Computed values

Within DFT-r2SCAN, CsAgMgTe2 (I-4m2) (+1.5% uniaxial strain along [100]) is found to have a computed bandgap of 2.17 eV.

Within DFT-r2SCAN, strontium aluminum selenide (SrAl2Se4) (P4/nbm) is found to have a computed bandgap of 3.41 eV.

lithium lanthanum aluminum oxide (Li2LaAlO4) (I-42m) was studied in GW (G0W0@PBEsol), where its computed bandgap equals 6.92 eV.

LaSc2Ga3 intermetallic (P4/mmm) (-1.6% biaxial strain in the (001) plane) was studied in HISS, where its computed bandgap equals 0.00 eV.

SnPbAuI7 (P1) was studied in DFT (LDA), where its computed bandgap equals 0.62 eV.

Within PBEsol0, aluminum gallium nitride (Al2GaN3) (P-3m1) is found to have a computed bandgap of 4.73 eV. In experiments on Al2GaN3 (alloy, P63mc), the band gap is 4.87 eV (film, optical transmittance and reflectance).

Within DFT-HSE06, NbVFe intermetallic (Imma) (-1.2% biaxial strain in the (010) plane) is found to have a computed bandgap of 0.00 eV.

H2La2SSe (P-3m1) was studied in mBEEF, where its computed bandgap equals 2.72 eV.

SSe2Y2 (Immm) (+3% biaxial strain in the (100) plane) was studied in DFT-r2SCAN, where its computed bandgap equals 1.51 eV.

Within LAK, ordered Zr3Ga0.5Al0.5 (P-6m2) is found to have a computed bandgap of 0.00 eV.

Pb2Sn2SSe3 (Pmm2) was studied in r²SCAN+SOC, where its computed bandgap equals 0.00 eV.

ordered Cd0.5Zn0.5O (I-42d) was studied in r²SCAN+rVV10, where its computed bandgap equals 0.29 eV.

Within DD-RSH-CAM, Li4TeSeS4 (C2/m) is found to have a computed bandgap of 1.74 eV.

Zr4AlC2Sb (P-6m2) was studied in DFT-HSE06, where its computed bandgap equals 0.00 eV.

Within DFT-HSE06, AsRu2SiY (I4mm) is found to have a computed bandgap of 0.00 eV.

Within evGW0@r²SCAN, Ag4CsKRb2S4 (C2/m) is found to have a computed bandgap of 1.27 eV.

Co2Ni3Ru3 (Immm) was studied in DFT-r2SCAN, where its computed bandgap equals 0.00 eV.

Within DFT-HSE06, B2 RuV (+3% uniaxial strain along [111]) is found to have a computed bandgap of 0.00 eV. As measured, unstrained RuV (CsCl type, Pm-3m) has a band gap of 0 eV (a metal, no gap).

MoSe2 (P42/mnm) was studied in SCAN, where its computed bandgap equals 0.00 eV. Experimentally, MoSe2 (layer-type, P63/mmc) has a band gap of 1.1 eV.

Within MS2, yttrium titanium boride (YTiB4) (Immm) (on the lattice of YZrB4) is found to have a computed bandgap of 0.00 eV.

silver arsenide (Ag3As11) (Cm) (+2% biaxial strain in the (001) plane, other dimensions held) was studied in DFT-PBEsol, where its computed bandgap equals 0.27 eV.

strontium lutetium gold sulfide (SrLuAuS3) (Cmcm) was studied in DFT-HSE06, where its computed bandgap equals 2.62 eV.

Within LAK, BaO6RhSi (P312) is found to have a computed bandgap of 0.00 eV.

magnesium zirconium nitride (MgZrN2) (R-3m) (-3% biaxial strain in the (0001) plane, other dimensions held) was studied in DFT-HSE06, where its computed bandgap equals 1.74 eV.